With HSE06+D3, we obtain for Mg2Te3O8 in C2/c a calculated least direct gap of 4.91 eV, a calculated band gap with spin-orbit coupling of 4.71 eV, a density of 5.12 g/cm³ and an energy above competing phases of -16 meV/atom.

Calculations on Sc$_3$InS$_6$ in C2/c with HSE06 yield a calculated least direct gap of 2.29 eV and a calculated band gap with spin-orbit coupling of 2.25 eV.

With HSE06, we obtain for ordered GaAl$_2$O$_5$ in Pnnm a calculated least direct gap of 5.72 eV.

With HSE06, we obtain for CaMg6Hf(BO3)6 in R-3 a calculated least direct gap of 5.95 eV.

With HSE06, we obtain for Ba5Sb4 in Cmce a calculated least direct gap of 1.12 eV and a calculated band gap with spin-orbit coupling of 0.70 eV.

When ZnS (F-43m) is measured, the band gap is 3.67 eV (cubic, 298 K). With HSE06, we obtain for zinc-blende ZnS in F$\bar{4}$3m a calculated least direct gap of 3.37 eV.

Calculations on Mg$_2$Ge$_2$As$_3$P in C2 with r2SCANh yield a calculated least direct gap of 1.97 eV, a calculated band gap with spin-orbit coupling of 1.93 eV, a density of 3.92 g/cm³ and an energy above competing phases of 10 meV/atom.

Experiment gives ZnSnAs2 (I-42d) a band gap of 0.7 eV (polycrystal, thermal gap from Arrhenius slope of high-temperature conductivity). Calculations on chalcopyrite ZnSnAs$_2$ with HSE06 yield a calculated least direct gap of 0.76 eV.

With HSE06, we obtain for RbAlF$_4$ in P4/mbm a calculated least direct gap of 9.80 eV.

Calculations on Ag$_2$HgGeTe$_3$S in P1 with HSE06 yield a calculated least direct gap of 1.08 eV.

With HSE06, we obtain for KNdTe2 in R-3m (remark: 4f levels left out) a calculated least direct gap of 2.70 eV and a calculated band gap with spin-orbit coupling of 1.58 eV.

With r2SCAN, we obtain for SrTe$_2$ in I4/mcm a calculated least direct gap of 1.65 eV.

With HSE06, we obtain for Cu2GeSe2S in Cc a calculated least direct gap of 0.87 eV, a calculated band gap with spin-orbit coupling of 0.85 eV, a density of 5.20 g/cm³ and an energy above competing phases of 0 meV/atom.

Calculations on Ca$_6$SiO$_8$ in Fm$\bar{3}$m with HSE06 yield a calculated least direct gap of 4.51 eV, a density of 3.25 g/cm³ and an energy above competing phases of 157 meV/atom.

Calculations on LiCuGa$_2$Se$_4$ in I$\bar{4}$ with HSE06 yield a calculated least direct gap of 2.11 eV and a calculated band gap with spin-orbit coupling of 2.04 eV.

Calculations on LaSc$_2$N$_3$ in P$\bar{3}$m1 with HSE06 yield a calculated least direct gap of 1.19 eV, a calculated band gap with spin-orbit coupling of 0.63 eV, a density of 5.56 g/cm³ and an energy above competing phases of 184 meV/atom.